{"compound": "AgNi2AsO6", "space_group": "R3", "system": "spin-polarized, FM", "method": "r2SCAN", "lattice constant a [Å]": 4.969, "lattice constant c [Å]": 14.40, "density [g/cm³]": 6.409, "mean distance to the nearest neighbour [Å]": 1.899}
{"compound": "NiAg4Cu3", "space_group": "C2/m", "system": "lattice parameters set to Ag4PtCu3 values", "method": "PBEsol", "density of states within about 0.2 eV of the Fermi level [states/eV per atom]": 0.337, "largest spin moment on one atom [μB]": 0.000}
{"compound": "PuB2C", "space_group": "R-3m", "system": "(10-10) biaxial strain, ε∥ = +4.5%, ε⊥ = 0", "method": "PBEsol", "net magnetic moment [μB per atom]": 1.20}
{"compound": "Ag2SiS3", "space_group": "P21/c", "system": "ε = +3% along [010], all other strain components zero", "method": "PBEsol", "calculated smallest direct gap [eV]": 1.423}
{"compound": "C14H9I", "space_group": "Pnma", "system": "P = 6 GPa", "method": "rVV10", "calculated smallest direct gap [eV]": 2.180}
{"compound": "MgNi2Al", "space_group": "P4/mmm", "method": "HSE06", "density of states within about 0.2 eV of the Fermi level [states/eV per atom]": 0.367, "mean Fermi velocity [10⁵ m/s]": 6.412}
{"compound": "PtIrCu2Al6", "space_group": "P3m1", "method": "r2SCAN", "volume [Å³ per atom]": 15.3}
{"compound": "Sn3Ge3Cl16", "space_group": "P1", "system": "+3% uniaxial strain along [100]", "method": "r2SCAN+rVV10", "volume [Å³ per atom]": 26.5}
{"compound": "ZrSnS2Se2", "system": "sheet", "method": "PBEsol", "density of states within about 0.2 eV of the Fermi level [states/eV per atom]": 0.159}
{"compound": "Cu2GeTe3", "space_group": "Imm2", "system": "ε = +1% along [001], all other strain components zero", "method": "r2SCAN", "density of states within about 0.2 eV of the Fermi level [states/eV per atom]": 0.157}
{"compound": "zinc-blende AlP", "space_group": "F-43m", "experiment": "smallest direct gap = 3.62 eV (experimental value from Madelung's handbook)", "method": "PBEsol", "calculated smallest direct gap [eV]": 3.149}
{"compound": "ScV2Ga4", "space_group": "I4/mmm", "method": "r2SCAN", "elastic constant C33 [GPa]": 256.2, "elastic constant C44 [GPa]": 84.60, "Poisson's ratio (Hill average)": 0.224, "longitudinal speed of sound in a polycrystal [km/s]": 6.158, "transverse speed of sound in a polycrystal [km/s]": 3.671, "elastic Debye temperature [K]": 487.3}
{"compound": "NbVSe4", "space_group": "Pm", "method": "r2SCAN+D3(BJ)", "net magnetic moment [μB per atom]": 0.33}
{"compound": "Sn4SO7", "space_group": "R3", "method": "CAM-B3LYP", "calculated smallest direct gap [eV]": 4.493, "median energy of the optical transitions [eV]": 11.67}
{"compound": "Co2Ag2Cu3", "space_group": "Cm", "method": "HSE06", "remark": "doubtful", "volume [Å³ per atom]": 14.0}
{"compound": "Ag2Cu5", "space_group": "I4/mmm", "system": "relaxed from I4/mmm", "method": "EAM (force field)", "volume [Å³ per atom]": 13.3}
{"compound": "Ti2NbMoC3", "space_group": "Cm", "method": "PBEsol", "volume [Å³ per atom]": 11.4}
{"compound": "GdRhP", "space_group": "I41md", "method": "r2SCAN", "formation energy [eV per atom]": -1.35}
{"compound": "K2ScInO4", "space_group": "P-6m2", "system": "(0001) in-plane biaxial strain of +1%", "method": "PBEsol", "energy relative to the unstrained cell [meV/atom]": 1.956, "mean in-plane stress, positive in tension [GPa]": 2.467}
{"compound": "Y2S3", "space_group": "Fddd", "system": "lattice parameters set to Sc2S3 values", "method": "r2SCAN", "median energy of the optical transitions [eV]": 6.019}
{"compound": "Pd3Pt2Ni3", "space_group": "R3m", "system": "P = 12 GPa", "method": "PBEsol", "calculated band gap [eV]": 0.00}
{"compound": "Sc2PBi", "space_group": "P63/mmc", "method": "PBEsol", "bulk modulus [GPa]": 82}
{"compound": "Sb3S2", "space_group": "I4/mmm", "method": "LDA", "volume [Å³ per atom]": 22.9}
{"compound": "MgS", "space_group": "Cmcm", "method": "rVV10", "mean electron effective mass [electron masses]": 0.23}
{"compound": "L10 FeNi", "experiment": "FeNi (alloy, Fm-3m): ordered moment = 2.6 μB (for Fe, neutron diffuse scattering)", "method": "HSE06", "density of states within about 0.2 eV of the Fermi level [states/eV per atom]": 0.371, "spin polarisation near the Fermi level [%]": -48.32, "largest spin moment on one atom [μB]": 3.038}
{"compound": "Cr7Al", "space_group": "I4/mmm", "method": "PBEsol", "remark": "without LO-TO splitting", "highest zone-center phonon frequency [cm⁻¹]": 409}
{"compound": "Sc5SiSeS3", "space_group": "Cm", "system": "(010) biaxial strain, ε∥ = -3.6%, ε⊥ = 0", "method": "PBEsol", "density of states within about 0.2 eV of the Fermi level [states/eV per atom]": 0.381, "energy relative to the unstrained cell [meV/atom]": 43.42, "mean in-plane stress, positive in tension [GPa]": -11.90}
{"compound": "InBPSb", "space_group": "Pmmm", "method": "HSE06", "remark": "doubtful", "mean Fermi velocity [10⁵ m/s]": 11.19}
{"compound": "Li10SiP2Se12", "space_group": "P42mc", "system": "-0.5% uniaxial strain along [100]", "method": "r2SCAN", "volume [Å³ per atom]": 22.5}
{"compound": "K4Au2PBi", "space_group": "Amm2", "method": "PBEsol", "remark": "without LO-TO splitting", "highest zone-center phonon frequency [cm⁻¹]": 311}
{"compound": "Ba6CdAu", "space_group": "I4/mmm", "method": "r2SCAN", "formation energy [eV per atom]": -0.27}
{"compound": "Al3B3Sb4As2", "space_group": "P3m1", "method": "MS2", "density of states within about 0.4 eV of the Fermi level [states/eV per atom]": 0.085}